DFT results

With GW (G₀W₀@LDA), we obtain for rhombohedral BaTiO3 [R3m] (-1% uniaxial strain along [0001]) a theoretical smallest direct gap of 4.669 eV. Experiment gives unstrained BaTiO3 (tetragonal, P4mm) a smallest direct gap of 3.05 eV (single crystal, 298 K, from k^2 extrapolation, optical absorption edge).

With HSE06@PBE, we obtain for orthorhombic Cs₂Pb₂Cl₃Br₃ [Pmmm] (ε_[010] = +1.6%, uniaxial) a theoretical smallest direct gap of 2.067 eV. In the lab, unstrained CsPbBr1.5Cl1.5 (alloy, Pnma) shows a band gap of 2.6 eV (diffuse reflectance).

Calculations on trigonal Ga₂InAlP₄ (gallium indium aluminum phosphide) [P3m1] with PBE+D3 yield a theoretical smallest direct gap of 0.875 eV.

Calculations on tetragonal Hf₂GeSiO₈ [I4̄] with HSE06@PBE yield a theoretical smallest direct gap of 6.540 eV.

Calculations on rhombohedral ScInBi₂O₆ (scandium indium bismuth oxide) [R3] ([0001]–[112̄0] shear strain: +6.75%) with HSE03 yield a theoretical smallest direct gap of 4.143 eV.

With GGA-PBE, we obtain for monoclinic MgSn₅O₆ (magnesium tin oxide) [Cm] (ε = +2.4% along [010], all other strain components zero) a theoretical smallest direct gap of 1.752 eV.

Calculations on monoclinic HfSSe [P2/m] (ε_[001] = -0.5%, uniaxial) with HSE06@PBE yield a theoretical smallest direct gap of 1.470 eV.

Calculations on trigonal MgCd₂ZnO₄ (magnesium cadmium zinc oxide) [P3m1] (under biaxial strain of -4.5% in the (0001) plane) with HSEsol yield a theoretical smallest direct gap of 1.144 eV.

Calculations on SnS2 [I-42d] (+1.2% biaxial strain in the (001) plane) with HSE06@PBE yield a theoretical smallest direct gap of 2.869 eV. When unstrained SnS2 (CdI2 type, P-3m1) is measured, the smallest direct gap is 2.88 eV (single crystal, forbidden direct transitions, optical absorption).

Calculations on BaZrSi3O9 [P-6c2] with GGA-PBE yield a theoretical smallest direct gap of 4.814 eV.

Calculations on Ga2AlAs3 [P3m1] with optB88-vdW yield a theoretical smallest direct gap of 0.313 eV.

Calculations on rhombohedral LiCd₅O₃F₅ [R3m] (under biaxial strain of -0.5% in the (0001) plane) with GGA-PBEsol yield a theoretical smallest direct gap of 0.822 eV.

Calculations on an atomically thin sheet of W₂HfS₃Se₃ with vdW-DF yield a theoretical smallest direct gap of 0.457 eV.

Calculations on orthorhombic Ga₂AlAs₂Sb [Imm2] (ε_[100] = -0.75%, uniaxial) with HSE06@PBE yield a theoretical smallest direct gap of 1.094 eV.

Calculations on hexagonal diamond Si [P63/mmc] with HSE06@PBE yield a theoretical smallest direct gap of 1.613 eV. Measurements on Si (Fd-3m) find a smallest direct gap of 3.43 eV (0 K, at zone centre).

Calculations on MgZnO2 [P-4m2] with r²SCAN yield a theoretical smallest direct gap of 2.516 eV. Measurements on MgZnO2 (alloy, P63mc) find a band gap of 4.5 eV (film).